Calculated properties

ordered Mg$_{0.5}$Zn$_{0.5}$S$_{0.75}$Se$_{0.25}$ in Pm, tellurium dopant on a sulfur site (site 1 of 3), 1 in every 12 substituted by r²SCAN → calculated largest gap near E$_F$ 2.817 eV, calculated gap between the highest occupied and lowest unoccupied levels 2.817 eV
Ca1 O4 Ru1 in I4$_1$/amd by rVV10 → calculated largest gap near E$_F$ 0.622 eV, calculated gap between the highest occupied and lowest unoccupied levels 0.622 eV
kapellasite (H$_6$Cu$_3$ZnO$_6$Cl$_2$) by HSE06 → calculated largest gap near E$_F$ 3.787 eV, calculated gap between the highest occupied and lowest unoccupied levels 3.787 eV, maximum local spin moment 0.743 μ_B
ordered Ge$_{0.75}$Si$_{0.25}$ in C2, arsenic dopant on a silicon site (next to 3 Ge and 1 Si), 1 in every 6 substituted by LDA → calculated largest gap near E$_F$ 0.380 eV, calculated gap between the highest occupied and lowest unoccupied levels 0.000 eV
C2 Cs1 Cu1 in P4$_2$/mmc, neutral carbon vacancy, calculated in a cell of 32 atoms by HSE06 → calculated largest gap near E$_F$ 2.407 eV, calculated gap between the highest occupied and lowest unoccupied levels 2.407 eV, total spin moment per cell 2 μ_B
Al4 Bi2 O9 in Pbam, arsenic dopant on an oxygen site (site 3 of 4), 1 in every 18 substituted by DD-r2SCANH → calculated largest gap near E$_F$ 2.457 eV, calculated gap between the highest occupied and lowest unoccupied levels 2.457 eV, total spin moment per cell 1 μ_B, maximum local spin moment 0.446 μ_B
berndtite (SnS$_2$) in P$\bar{3}$m1, tellurium dopant on a tin site, 1 in every 9 substituted by HISS → calculated largest gap near E$_F$ 1.888 eV, calculated gap between the highest occupied and lowest unoccupied levels 1.888 eV [experiment: undoped SnS2 (P-3m1): band gap = 2.34 eV (indirect absorption edge at 5-300 K)]
Fe1 K1 Mo2 O8 in P$\bar{3}$ by DD-RSH-CAM → calculated largest gap near E$_F$ 5.878 eV, calculated gap between the highest occupied and lowest unoccupied levels 5.878 eV, maximum local spin moment 4.444 μ_B
Cd1 Rb2 Sn1 in Cmcm by HSE06 → calculated largest gap near E$_F$ 0.549 eV, calculated gap between the highest occupied and lowest unoccupied levels 0.549 eV
stishovite (SiO2) in P42/mnm, Ir substituting for Si, 1 in 16 by GGA-PBEsol → calculated largest gap near E$_F$ 3.260 eV, calculated gap between the highest occupied and lowest unoccupied levels 0.053 eV [experiment: undoped SiO2 (P42/mnm): optical gap = 8.75 eV (single crystal, 290 K, optical absorption threshold)]
As4 Cd1 Ge1 In2 in I$\bar{4}$2m, lead dopant on a germanium site, 1 in every 4 substituted by revPBE0 (remark: doubtful) → calculated largest gap near E$_F$ 0.688 eV, calculated gap between the highest occupied and lowest unoccupied levels 0.688 eV
Al1 Li1 P2 S6, selenium dopant on a phosphorus site in a sheet, 1 in every 8 substituted by HSE06 (remark: doubtful) → calculated largest gap near E$_F$ 1.427 eV
double perovskite Sr$_2$YSbO$_6$ by HSE06 → calculated largest gap near E$_F$ 5.851 eV, calculated gap between the highest occupied and lowest unoccupied levels 5.851 eV
Cd7 S1 Te6 in R3m by HSE06 → calculated largest gap near E$_F$ 1.185 eV, calculated gap between the highest occupied and lowest unoccupied levels 1.185 eV
MgCd4S5 in I-4, Te substituting for S (next to 3 Cd and 1 Mg), 5% Te by GGA-PBEsol → calculated largest gap near E$_F$ 1.318 eV, calculated gap between the highest occupied and lowest unoccupied levels 1.318 eV
Al2 As6 In5 P1 in Imm2, tin dopant on an indium site (site 2 of 5), 1 in every 10 substituted by HSE06 → calculated largest gap near E$_F$ 0.657 eV, calculated gap between the highest occupied and lowest unoccupied levels 0.000 eV
ordered Mg$_{0.25}$Cd$_{0.25}$Zn$_{0.5}$O in I$\bar{4}$, copper dopant on a cadmium site, 1 in every 5 substituted by HSE12s → calculated largest gap near E$_F$ 2.897 eV, calculated gap between the highest occupied and lowest unoccupied levels 2.897 eV, total spin moment per cell 1 μ_B, maximum local spin moment 0.852 μ_B
Br5 Fr2 Na3 in C2/m by HISS → calculated largest gap near E$_F$ 5.395 eV, calculated gap between the highest occupied and lowest unoccupied levels 5.395 eV
Be1 S4 Zn3 in P$\bar{4}$3m, cadmium dopant on a zinc site, 1 in every 12 substituted by evGW0@r2SCAN → calculated largest gap near E$_F$ 4.120 eV, calculated gap between the highest occupied and lowest unoccupied levels 4.120 eV
F6 Sn1 Sr1 in P312, neutral lithium interstitial defect, calculated in a cell of 24 atoms by SG4 → calculated largest gap near E$_F$ 4.959 eV, calculated gap between the highest occupied and lowest unoccupied levels 0.000 eV
ordered In$_{0.625}$Al$_{0.375}$P$_{0.875}$As$_{0.125}$ in R3m by AM05 → calculated largest gap near E$_F$ 0.671 eV, calculated gap between the highest occupied and lowest unoccupied levels 0.671 eV
CaYCuTe3 in Cmcm, Ba substituting for Y, 1 in 6 by HSE06 → calculated largest gap near E$_F$ 1.280 eV, calculated gap between the highest occupied and lowest unoccupied levels 0.000 eV
chalcocyanite (CuSO$_4$), neutral copper vacancy, calculated in a cell of 48 atoms by r²SCAN (remark: not the ground state; doubtful: the result may have an error that comes from the set-up or the analysis) → calculated largest gap near E$_F$ 0.355 eV
C4 Co1 Hg1 N4 S4 in I$\bar{4}$ by r2SCAN+rVV10 (remark: doubtful: it relaxed to a cell whose proportions differ from the given one's by over 8%) → calculated largest gap near E$_F$ 1.695 eV, calculated gap between the highest occupied and lowest unoccupied levels 1.695 eV